First-principles data

crystal & space group & case & experiment & theory & remark & result \\
\hline
HfWO4 & P21 & (100) surface, 9.9 Å film & - & PBE & - & ionisation energy 4.55 eV \\
Ga2 S4 Zn1 & R-3m, No. 166 & ultrathin sheet, 1 layer & - & revPBE+D3(BJ) & - & harmonic mean of the directional hole effective masses 0.600 m_e \\
Au1 Co1 Fe2 (110) & Pmmm, No. 47 & 8.7 Å film & - & EAM (force field) & - & surface energy γ 1.43 J/m² \\
Ge1 Si1 Ti1 (001) & P2/c, No. 13 & 9.0 Å film & - & PBE & - & density of states within about 0.2 eV of the Fermi energy 0.561 states/eV per atom \\
As2 Na1 Sn2 & R-3m, No. 166 & - & a = 4.004, c = 27.594 Å (trigonal layered, SnAs bilayers, hexagonal setting, powder XRD) & PBE & - & a 4.060 Å; length of lattice vector c 28.05 Å \\
Cs4 F12 Ir1 Pt1 & P-3m1, No. 164 & - & - & r2SCANh & doubtful & theoretical largest spacing between adjacent energy levels near the Fermi level 1.736 eV \\
D019 Fe$_3$Ga & - & - & - & PBEsol & - & a 5.094 Å; length of lattice vector c 4.110 Å \\
O4 Si1 Sn1 & Cmmm, No. 65 & neutral Sn vacancy, under +1.5% of biaxial strain in the (001) plane ({001} on the underlying tetragonal axes), 24-atom cell & - & PBEsol & doubtful: the moment doesn't fit the electron count, so bands are partly filled on this k-mesh & net magnetic moment of the simulation cell (spin only) 1.509 μB; largest single-site spin moment (m$_{max}$) 0.196 μB \\
half-Heusler ZrCoBi & - & - & - & PBE & doubtful: it includes the strain energy of another functional's geometry & formation energy per atom -0.40 eV atom⁻¹ \\
Al2BAs3 & P3m1 & Ge substituting for B (site 2 of 2), 1 in 6 & - & r2SCANh & - & largest single-site spin moment (m$_{max}$) 0.120 μB \\
B27 TiSi (001) & - & 5.0 Å film & - & PBE & - & electron work function 4.30 eV \\
C1 Re2 Si1 Y1 & Cmcm, No. 63 & - & - & optB88-vdW & doubtful: it includes the strain energy of another functional's geometry & formation energy per atom -0.48 eV atom⁻¹ \\